Crystal	Space group	System	Theory	Remark	Result	experiment
cubic Y₃ScCu₄	Im3̄m, cubic	(111)-plane biaxial strain: -0.5%	DFT-PBE	-	electronic DOS in a window of about ±0.2 eV centered on the Fermi energy 0.656 states/eV per atom; energy difference ΔE with respect to the unstrained lattice 0.432 meV atom⁻¹; mean in-plane normal stress in the tension-positive convention -0.701 GPa	-
HfZrS4	-	sheet, +2% uniaxial strain in its plane, at right angles to a shortest lattice vector	DFT-PBE	-	cell parameter a 3.655 Å; lattice parameter b 6.477 Å; average nearest-neighbor distance ⟨dNN⟩ 2.565 Å; out-of-plane distance between the outermost atoms 2.869 Å; shortest bond length from Zr to its first coordination sphere 2.573 Å; d_max from Zr to its first coordination shell 2.596 Å	-
cubic NaAg₂	Fd3̄m, cubic	-	DFT-PBEsol	-	cell volume per atom 20.1 Å³ per atom	volume = 20.72 Å³/atom (diffraction)
α′-Ag₃In	Pm3̄m, cubic	-	optB88-vdW	doubtful: it includes the strain energy of another functional's geometry	ΔEf -0.02 eV/atom	-
AlCNi3	Pm-3m	on the lattice of MgCNi3	DFT-PBE	-	total magnetic moment per atom 0.00 μB per atom	-
orthorhombic PbRu₃O₈	Cmmm, orthorhombic	under biaxial strain of -1.5% in the (001) plane, other dimensions fixed	DFT (LDA)	-	electronic DOS in a window of about ±0.4 eV centered on the Fermi energy 0.540 states/eV per atom; energy difference ΔE with respect to the unstrained lattice 8.463 meV atom⁻¹; mean in-plane normal stress in the tension-positive convention -7.638 GPa	-
trigonal Y₃C₂Br	P3̄m1, trigonal	-	DFT-r2SCAN	-	calculated energy band gap 0.40 eV	-
orthorhombic AsTaO₄	Pnna, orthorhombic	-	DFT-r2SCAN	-	calculated Eg (direct) 3.366 eV	-